{"formula": "InSc2YN4", "sg": "I-4m2", "xc": "SevenNet-l3i5 (machine-learned potential)", "mean atomic volume [Å³ per atom]": 12.8}
{"formula": "Ta10Ge3Si3", "sg": "Fmm2", "case": "+2% uniaxial strain along [100]", "xc": "DFT-PBE", "calculated E_g [eV]": 0.00}
{"formula": "cubic scandium nitride", "case": "under +0.75% shear between [001] and [110]", "xc": "PET-OMAD-S (machine-learned potential)", "strain energy [meV atom⁻¹]": 0.340, "σ_shear [GPa]": 1.269}
{"formula": "PbCaPBr", "sg": "Pmm2", "xc": "AM05", "remark": "without LO-TO splitting", "ω_max(Γ) [cm-1]": 292}
{"formula": "Pb4C3Ge", "sg": "P-4m2", "xc": "DFT (LDA)", "D(E) averaged from about 0.2 eV below to about 0.2 eV above E_F [states/eV per atom]": 0.183}
{"formula": "Tl", "sg": "Fm-3m", "xc": "LAK", "D(E) averaged from about 0.2 eV below to about 0.2 eV above E_F [states/eV per atom]": 0.834, "average Fermi velocity [10⁵ m/s]": 8.724}
{"formula": "ZnMn6GeC2", "sg": "P4/mmm", "case": "under uniaxial strain of +1% in the [001] direction", "xc": "AM05", "calculated E_g [eV]": 0.00}
{"formula": "lead-tin yellow type I (Pb2SnO4)", "sg": "P4_2/mbc", "case": "pressurized to 2 GPa", "xc": "DFT-PBE", "effective mass of electrons [m₀]": 0.31}
{"formula": "Zn3CdO4", "sg": "Cm", "xc": "DFT-PBEsol", "remark": "doubtful: the gap is so narrow that the bands may be inverted", "hole eff. mass (directional harmonic avg.) [m₀]": 0.222}
{"formula": "Ga3InTeSe3", "sg": "P3m1", "xc": "GW (G0W0 from PBEsol)", "calculated E_g [eV]": 0.76}
{"formula": "GeSiO4", "sg": "Cm", "case": "ordered Cm structure with 50% unlike-atom pairs", "xc": "DFT (LDA)", "remark": "doubtful: it includes the strain energy of another functional's geometry", "configurational energy relative to the ordered Cm structure containing 75% unlike pairs [meV atom⁻¹]": -0.997}
{"formula": "Zr3Sc", "sg": "Pm-3m", "case": "+2.25% shear strain between [110] and [001]", "xc": "DFT (LDA)", "density of states at the Fermi energy [states/eV per atom]": 1.416, "strain energy [meV atom⁻¹]": 1.708, "σ_shear [GPa]": 1.093}
{"formula": "Ti3HfO8", "sg": "Pm", "case": "under biaxial strain of -1% in the (001) plane", "xc": "DFT-PBEsol", "effective mass of electrons [m₀]": 1.87}
{"formula": "Zn2CdMgO4", "sg": "R3m", "case": "under biaxial strain of -1.5% in the (0001) plane", "xc": "DFT-PBE", "calculated E_g [eV]": 0.51}
{"formula": "zincblende beryllium oxide", "measured": "BeO (P63mc): volume = 6.90 Å³/atom (diffraction)", "xc": "SevenNet-0+D3(BJ) (machine-learned potential)", "mean atomic volume [Å³ per atom]": 6.8}
{"formula": "Cs2TlBiBr6", "sg": "Fm-3m", "case": "-2.4% biaxial strain in the (001) plane, other dimensions held", "xc": "HSE06@PBE", "calculated E_g [eV]": 1.88}
{"formula": "HZO (HfZrO4)", "sg": "Cmmm", "xc": "DFT-r2SCAN", "mean atomic volume [Å³ per atom]": 12.7}
{"formula": "CuSiSb2", "sg": "P4/mmm", "xc": "rSCAN", "remark": "doubtful", "average Fermi velocity [10⁵ m/s]": 10.58}
{"formula": "wurtzite boron arsenide", "sg": "P6_3mc", "case": "under biaxial strain of +2% in the (0001) plane", "measured": "unstrained BAs (cubic, F-43m): band gap = 1.81 eV", "xc": "HSE06@PBE", "calculated E_g [eV]": 1.70}
{"formula": "Cd2RuSc", "sg": "Fm-3m", "xc": "revPBE", "D(E) averaged from about 0.2 eV below to about 0.2 eV above E_F [states/eV per atom]": 1.206, "average Fermi velocity [10⁵ m/s]": 2.989}
{"formula": "Zr2Hf5N7", "sg": "C2/m", "case": "pressurized to 6 GPa", "xc": "DFT-PBE", "lattice parameter a [Å]": 13.94, "cell length b [Å]": 3.189, "c [Å]": 7.845, "density [g cm⁻³]": 12.05, "average nearest-neighbor distance ⟨d_NN⟩ [Å]": 2.241, "smallest first-neighbour distance of hafnium [Å]": 2.219}
{"formula": "Ti3VSi4", "sg": "Pm", "xc": "PET-MAD-S 1.6 (machine-learned potential)", "shear modulus (VRH average) [GPa]": 101.5, "E_VRH [GPa]": 247.7, "ν_VRH": 0.221, "longitudinal wave velocity of the polycrystalline aggregate [km/s]": 7.971, "polycrystalline transverse sound velocity [km/s]": 4.772, "Debye temperature from elastic constants [K]": 647.7}
{"formula": "InNaK2As2", "sg": "Ibam", "xc": "r2SCAN+D3(BJ)", "calculated E_g [eV]": 1.26}
{"formula": "ReTaSi", "sg": "Ima2", "case": "under biaxial strain of +1.5% in the (100) plane", "xc": "DFT-r2SCAN", "out-of-plane strain normal to (100) [%]": -1.868}